In the lab, FeNi2 (alloy, Fm-3m) shows a saturation moment per atom of 1.444 μB (2 K, SQUID). At the GGA-PBEsol level, FeNi2 (space group I41/amd) shows a net magnetic moment μ of 1.30 Bohr magnetons per atom.